We ran SCAN+rVV10 on the (010) surface plane of In2GaP2As in No. 8 (film thickness 4.1 Å) and found that its calculated min. direct gap is 2.025 eV.
When a 2D slab of ordered In0.5Ga0.5Te in No. 164 (1 monolayer) is calculated with optB88-vdW, the calculated min. direct gap is 1.370 eV.
We ran BLYP on the (100) surface plane of tetragonal CsSrCl3 (film thickness 7.8 Å) and found that its calculated min. direct gap is 5.129 eV.
We ran rev-vdW-DF2 on the (010) surface plane of ordered Cd0.5Hg0.5Se in No. 8 (film thickness 8.7 Å) and found that its calculated min. direct gap is 0.939 eV.
When the (010) surface of Ag2CdGeSeTe3 in Cm (13.3 Å film) is calculated with DFT-HSE06, the calculated min. direct gap is 1.138 eV.
We ran DFT-PBEsol on the (110) surface plane of rubidium bismuth bromide RbBi2Br7 in No. 2 (film thickness 12.7 Å) and found that its calculated min. direct gap is 2.350 eV.
When the (100) surface plane of magnesium lanthanum silver silicide MgLaAgSi2 in No. 119 (film thickness 4.2 Å) is calculated with DFT-HSE06 (remark: doubtful), the calculated min. direct gap is 0.222 eV.
Measurements on bulk La2ZnTiO6 (P21/c) find a band gap of 3.9 eV (powder, diffuse reflectance). We ran DFT-PBEsol on the (010) surface plane of double perovskite La2ZnTiO6 (film thickness 5.6 Å) and found that its calculated min. direct gap is 3.392 eV.
We ran DFT-r2SCAN on a (110) film of Cs2RbScF6 (about 13 Å thick (on the ordered crystal's own axes)) and found that its calculated min. direct gap is 6.466 eV.
When a 2D slab of ordered GaSe0.75S0.25 in No. 26 (1 monolayer) is calculated with r2SCAN-L, the calculated min. direct gap is 2.393 eV.
When a 2D slab of WMo3Se4Te4 in No. 8 (2 ML) is calculated with HSEsol, the calculated min. direct gap is 1.271 eV.
We ran DFT-r2SCAN on the (001) surface plane of NaSO4 in No. 2 (film thickness 11.5 Å) and found that its calculated min. direct gap is 4.621 eV.
We ran HSE12s+SOC on the osmium thallium oxide OsTlO3 in No. 148 and found that its calculated min. direct gap is 0.276 eV.
When the (100) surface plane of strontium oxide Sr5O4 in No. 87 (film thickness 8.2 Å) is calculated with HISS+SOC (remark: doubtful: the gap is so narrow that the bands may be crossed or inverted), the calculated min. direct gap is 0.808 eV.
When a sheet of ScInS3 in P21/m (2 layers) is calculated with HSE06+D3, the calculated min. direct gap is 3.124 eV and the reciprocal of the direction-averaged inverse hole effective mass is 0.873 m_e.
When the (110) surface plane of silver oxide Ag2O3 in No. 43 (film thickness 12.1 Å) is calculated with DFT-HSE06, the calculated min. direct gap is 0.952 eV.
When bulk ZnSe (zincblende, F-43m) is measured, the band gap is 2.67 eV. We ran DFT-HSE06 on the (001) surface plane of zinc selenide ZnSe in No. 136 (film thickness 12.0 Å) and found that its calculated min. direct gap is 2.919 eV.
When the (001) surface of Pb3Sn2Se5 in Immm (10.7 Å film) is calculated with DFT-HSE06, the calculated min. direct gap is 0.474 eV.
When the (100) surface plane of Pb3Sn2SeTe4 in No. 139 (film thickness 8.9 Å) is calculated with DFT (LDA), the calculated min. direct gap is 0.303 eV.
When the (110) surface plane of ordered Cd0.5Zn0.5O in No. 36 (film thickness 9.1 Å) is calculated with BEEF-vdW (remark: doubtful: the cells may differ in a second way, such as a distortion that only some of them made, so their differences needn't come from the stated change), the calculated min. direct gap is 0.591 eV.
When the (010) surface plane of beryllium zinc sulfide BeZnS2 in No. 26 (film thickness 12.5 Å) is calculated with DFT-PBEsol, the calculated min. direct gap is 3.120 eV.
When ordered Rb0.8K0.2H in No. 166 is calculated with DFT (LDA), the calculated min. direct gap is 2.592 eV.
When the (010) surface of RbK2Cl3 in Immm (6.4 Å film) is calculated with TPSS, the calculated min. direct gap is 5.162 eV.
When a 2D slab of YbOBr in No. 129 (3 ML) is calculated with HSE06+D3(BJ) (remark: 4f levels left out), the calculated min. direct gap is 5.688 eV.
We ran HISS+SOC on the (110) surface plane of ruthenium osmium telluride RuOsTe4 in No. 10 (film thickness 12.8 Å) and found that its calculated min. direct gap is 1.419 eV.
We ran DFT-HSE06 on the (001) surface plane of strontium platinum hydride SrPtH4 in No. 71 (film thickness 7.0 Å) and found that its calculated min. direct gap is 3.064 eV.
When the (100) surface of PtGeS in Pca21 (8.8 Å film) is calculated with N12-SX, the calculated min. direct gap is 0.664 eV.
When a 2D slab of TaS2H in No. 160 (4 ML) is calculated with HSE12, the calculated min. direct gap is 3.255 eV.
We ran HISS on the barium scandium gold sulfide BaScAuS3 in No. 63 and found that its calculated min. direct gap is 2.481 eV and its reciprocal of the direction-averaged inverse hole effective mass is 0.653 m_e.
When the strontium arsenide Sr3As2 in No. 71 is calculated with r2SCAN+SOC, the calculated min. direct gap is 0.515 eV.
When a (10-10)-oriented film of intermetallic NaSrBi (~7 Å thick, indexed on the ordered crystal's axes, outermost Sr replaced by Ba) is calculated with GW (G0W0@r2SCAN), the calculated min. direct gap is 1.039 eV.
When the (010) surface plane of pseudobrookite-type Sc2TiO5 (film thickness 10.2 Å) is calculated with DFT-HSE06, the calculated min. direct gap is 4.931 eV.